Simulation summary

| Compound | Symmetry | observed | Functional | Result |
|---|---|---|---|---|
| RhCoSr2O5 | Cmc2_1, No. 36 | - | r2SCAN+U shifted to the HSE06 gap | n(0) 2.36; ion-clamped dielectric constant 5.58; n at 589 nm 2.87; static electronic birefringence 0.240; optical anisotropy Δn (589 nm) 0.712; absorption threshold for vertical transitions at α = 1 μm⁻¹ 2.19 eV |
| RuMgF6 | R-3, No. 148 | - | r2SCAN shifted to the HSE06 gap | n(0) 1.61; ion-clamped dielectric constant 2.59; n at 589 nm 1.65; static electronic birefringence 0.023; optical anisotropy Δn (589 nm) 0.042; absorption threshold for vertical transitions at α = 1 μm⁻¹ 2.57 eV |
| cubic double perovskite BiKRb2F6 | - | - | r2SCAN shifted to the HSE06 gap with spin–orbit coupling | n(0) 1.51; ion-clamped dielectric constant 2.29; n at 589 nm 1.53; Abbe value 38; absorption threshold for vertical transitions at α = 1 μm⁻¹ 5.39 eV; computed blueshift of the absorption onset from the bandgap 0.01 eV |
| AlMnLa3Se7 | P6_3, No. 173 | - | r2SCAN+rVV10 shifted to the HSE06 gap | n(0) 2.62; ion-clamped dielectric constant 6.88; n at 589 nm 2.81; static electronic birefringence 0.009; optical anisotropy Δn (589 nm) 0.000; Abbe value 10 |
| HfDy3Cs3S8 | R-3m, No. 166 | - | r2SCAN+rVV10 shifted to the HSE06 gap | n(0) 2.20; ion-clamped dielectric constant 4.84; n at 589 nm 2.32; static electronic birefringence 0.102; optical anisotropy Δn (589 nm) 0.136; absorption threshold for vertical transitions at α = 1 μm⁻¹ 3.39 eV |
| GeF4 | I-43m, No. 217 | - | r2SCAN+rVV10 shifted to the HSE06 gap | n(0) 1.39; ion-clamped dielectric constant 1.93; n at 589 nm 1.40; Abbe value 88; absorption threshold for vertical transitions at α = 1 μm⁻¹ 8.26 eV; computed blueshift of the absorption onset from the bandgap 0.31 eV |
| CuLiSe | Pnma, No. 62 | - | r2SCAN shifted to the HSE06 gap | n(0) 2.74; ion-clamped dielectric constant 7.52; n at 589 nm 3.07; static electronic birefringence 0.069; optical anisotropy Δn (589 nm) 0.151; absorption threshold for vertical transitions at α = 1 μm⁻¹ 1.85 eV |
| TcLaLi2N4 | Pmn2_1, No. 31 | - | r2SCAN shifted to the HSE06 gap | n(0) 2.67; ion-clamped dielectric constant 7.14; n at 589 nm 2.92; static electronic birefringence 0.155; optical anisotropy Δn (589 nm) 0.224; Abbe value 7.6 |
| Mo2Si4O23P4 | P-1, No. 2 | - | r2SCAN+U shifted to the HSE06 gap | n(0) 1.67; ion-clamped dielectric constant 2.77; n at 589 nm 1.69; static electronic birefringence 0.131; optical anisotropy Δn (589 nm) 0.148; Abbe value 32 |
| TlPbAlF6 | Imma | - | r2SCAN shifted to the HSE06 gap with spin–orbit coupling | n(0) 1.68; ion-clamped dielectric constant 2.83; n at 589 nm 1.71; static electronic birefringence 0.010; optical anisotropy Δn (589 nm) 0.012; Abbe value 34 |
| Na4SeO5 | P-1, No. 2 | - | r2SCAN shifted to the HSE06 gap | n(0) 1.67; ion-clamped dielectric constant 2.79; n at 589 nm 1.70; static electronic birefringence 0.054; optical anisotropy Δn (589 nm) 0.061; Abbe value 34 |
| ZrCs2F6 | P-3m1, No. 164 | - | r2SCAN shifted to the HSE06 gap | n(0) 1.51; ion-clamped dielectric constant 2.28; n at 589 nm 1.52; static electronic birefringence 0.017; optical anisotropy Δn (589 nm) 0.018; Abbe value 84 |
| Hg2MgPbF8 | P2/m, No. 10 | - | r2SCAN shifted to the HSE06 gap | n(0) 1.71; ion-clamped dielectric constant 2.92; n at 589 nm 1.74; static electronic birefringence 0.043; optical anisotropy Δn (589 nm) 0.048; Abbe value 31 |
| Ba2Ag2F7 | C2/m | - | r2SCAN shifted to the HSE06 gap | n(0) 2.38; ion-clamped dielectric constant 5.67; n at 589 nm 1.39; static electronic birefringence 1.700; optical anisotropy Δn (589 nm) 0.467; absorption threshold for vertical transitions at α = 1 μm⁻¹ 0.85 eV |
| langbeinite-type W3Mg2Cs2O12 | - | - | r2SCAN shifted to the HSE06 gap | n(0) 1.79; ion-clamped dielectric constant 3.21; n at 589 nm 1.82; Abbe value 42; absorption threshold for vertical transitions at α = 1 μm⁻¹ 6.50 eV; computed blueshift of the absorption onset from the bandgap 0.11 eV |
| MoLi7O6 | P1, No. 1 | - | r2SCAN+U shifted to the HSE06 gap | n(0) 1.96; ion-clamped dielectric constant 3.86; n at 589 nm 2.05; static electronic birefringence 0.084; optical anisotropy Δn (589 nm) 0.123; absorption threshold for vertical transitions at α = 1 μm⁻¹ 1.91 eV |
| ZnCuF4 | I-4, No. 82 | - | r2SCAN shifted to the HSE06 gap | n(0) 1.44; ion-clamped dielectric constant 2.06; n at 589 nm 1.44; static electronic birefringence 0.064; optical anisotropy Δn (589 nm) 0.068; Abbe value 68 |
| ReCdO4Cl | C2/m, No. 12 | - | r2SCAN shifted to the HSE06 gap | n(0) 1.82; ion-clamped dielectric constant 3.30; n at 589 nm 1.86; static electronic birefringence 0.032; optical anisotropy Δn (589 nm) 0.034; Abbe value 28 |
| YTiTaO6 | P-31c | - | r2SCAN shifted to the HSE06 gap | n(0) 2.08; ion-clamped dielectric constant 4.34; n at 589 nm 2.13; static electronic birefringence 0.121; optical anisotropy Δn (589 nm) 0.132; Abbe value 30 |
| Cs4SrPb3F12 | Im-3m | - | r2SCAN shifted to the HSE06 gap with spin–orbit coupling | n(0) 1.65; ion-clamped dielectric constant 2.74; n at 589 nm 1.69; Abbe value 25; absorption threshold for vertical transitions at α = 1 μm⁻¹ 3.73 eV; computed blueshift of the absorption onset from the bandgap 0.05 eV |
| VI2·2H2O | P-1, No. 2 | - | r2SCAN+U+rVV10 shifted to the HSE06 gap | n(0) 1.86; ion-clamped dielectric constant 3.45; n at 589 nm 1.90; static electronic birefringence 0.145; optical anisotropy Δn (589 nm) 0.162; Abbe value 28 |
| Tl2NiCl2F2 | C2/m | - | r2SCAN+U+rVV10 shifted to the HSE06 gap | n(0) 1.98; ion-clamped dielectric constant 3.92; n at 589 nm 2.04; static electronic birefringence 0.059; optical anisotropy Δn (589 nm) 0.072; Abbe value 24 |
| U3SrTl4O12 | Im-3m, No. 229 | - | r2SCAN shifted to the HSE06 gap | n(0) 2.23; ion-clamped dielectric constant 4.96; n at 589 nm 2.31; Abbe value 19; absorption threshold for vertical transitions at α = 1 μm⁻¹ 3.59 eV; computed blueshift of the absorption onset from the bandgap 0.33 eV |
| Sn3PO4F3 | R3, No. 146 | size of the birefringence 0.027 (at 546 nm, polarizing microscope with Berek compensator) | r2SCAN shifted to the HSE06 gap | n(0) 1.84; ion-clamped dielectric constant 3.38; n at 589 nm 1.89; static electronic birefringence 0.006; optical anisotropy Δn (589 nm) 0.012; Abbe value 23 |